First-principles data

Task: estimate the HSE06 result for a 2D slab of rhombohedral BiSbSeTe₂ in No. 160 (3L).
Answer: calculated band gap 0.5 eV

Q: What does PBE give for a neutral Ti monovacancy (site 1 of 2) in orthorhombic WTi₂VO₈ in No. 35 (supercell size: 24 atoms, reference: pure elements) (remark: doubtful)?
A: The energy of formation is 4.3 eV.

Task: estimate the PBE+D3(BJ) result for a 2D slab of monoclinic In₂Sb₂Se₃Te₃ in No. 8 (1L nanosheet) (remark: doubtful).
Answer: DOS within ~0.2 eV of E_F 0.062 states/eV per atom

Task: estimate the PBEsol result for the (100) orthorhombic hafnium zirconate surface in No. 59 (5.4 Å slab).
Answer: calculated band gap 2.5 eV

Task: estimate the PBE result for a slab cut parallel to the (001) plane of indium metal (thickness of about 12 Å, with substitution of the outermost In by Ti).
Answer: calculated band gap 0.0 eV

Task: estimate the revPBE result for monoclinic TiGeN₂O in No. 9 (remark: doubtful).
Answer: average electron effective mass 2.11 m₀

Q: What does vdW-DF-cx give for Al replacing Sn in trigonal SnReS₃Se in No. 156 (1 out of 4)?
A: The DOS within ~0.4 eV of E_F is 0.410 states/eV per atom.

Q: What does r2SCAN give for Ge replacing In in a sheet of indium(II) sulfide (x_Ge = 25%) (remark: doubtful)?
A: The electron work function is 4.2 eV.

Q: What does MACE-MPA-0 (machine-learned potential) give for CoAl2 in P2/m?
A: The heat of formation is -0.3 eV atom⁻¹.

Q: What does LDA give for the (111) L12 Fe₃Ga surface (8.4 Å slab)?
A: The surface formation energy is 2.3 J/m2.

Q: What does HSE03 give for monoclinic NbVO₅ in No. 8?
A: The calculated lowest direct bandgap is 3.237 eV.

Task: estimate the PET-MAD-S 1.6 (machine-learned potential) result for the (001) titanium(III) nitride surface (10.5 Å slab).
Answer: surface formation energy 1.3 J/m2

Q: What does PBEsol give for Sn replacing Al (11-fold site) in trigonal Ti₂NbAl₃ in No. 164 (1 out of 18)?
A: The substitutional energy is 0.2 eV.

Q: What does AM05 give for the (010) surface of Ba2LaNbO6 in C2/m (6.1 Å film)?
A: The calculated band gap is 2.8 eV.

Q: What does HSE06@PBE give for neutral Se on the S site (site 1 of 4) in monoclinic W₂MoS₄Se₂ in No. 8 (cell size N_atoms = 27)?
A: The calculated widest band gap in the vicinity of the Fermi level is 1.228 eV and the calculated energy separation between the highest filled and lowest empty states is 1.228 eV.

Q: What does PET-OMat-S (machine-learned potential) give for orthorhombic PtNiGe₂ in No. 26?
A: The volume per atom is 15 Å³ per atom.

Task: estimate the PBEsol result for the (110) tetragonal Hf₂Pd surface in No. 139 (9.2 Å slab) (remark: doubtful).
Answer: DOS within ~0.2 eV of E_F 0.842 states/eV per atom

Task: estimate the PBE result for Zn substituting for Al (site 2 of 2) in InGa4Al2Sb7 in P1 (1 in 4).
Answer: lattice constant a 4.405 Å, lattice parameter b 7.678 Å, c 13.34 Å, mean dopant-site bond length (CN = 4) 2.662 Å and ΔV/V (per-atom volumes) -0.522 %

Q: What does PBEsol give for a neutral B monovacancy (site 2 of 2) in orthorhombic MgScB₄ in No. 47 (cell size N_atoms = 24)?
A: The average outward movement of the atoms coordinating the defect site is 0.163 Å and the maximum atomic displacement in the host lattice is 0.172 Å.

Task: estimate the PBEsol result for cubic nickel disilicide in No. 225.
Answer: volume per atom 13 Å³ per atom
As measured, it has a volume of 13.17 Å³/atom (diffraction).

Task: estimate the MACE-MPA-0 (machine-learned potential) result for hexagonal ZrZn₃ in No. 194.
Answer: volume per atom 17 Å³ per atom

Q: What does r2SCAN give for Sc2YInO6 in R3?
A: The G_VRH is 72.76 GPa, the E_Hill is 191.3 GPa, the maximum phonon frequency at Γ (simulation cell) is 622.5 cm⁻¹, the VRH Poisson's ratio is 0.315, the longitudinal sound speed in the polycrystalline material is 7.245 km s⁻¹ and the shear sound speed (polycrystalline) is 3.768 km s⁻¹.

Q: What does PBE give for the (11-20) surface of DyGa2 in P6/mmm (4.3 Å film)?
A: The net spin moment is 1.5 Bohr magnetons per atom.

Q: What does PBEsol give for hexagonal Sn₂SbBr in No. 187?
A: The lattice constant a is 4.258 Å, the c is 7.840 Å, the density is 5.923 g cm⁻³, the ⟨d_NN⟩ is 3.096 Å and the shortest interatomic distance is 3.046 Å.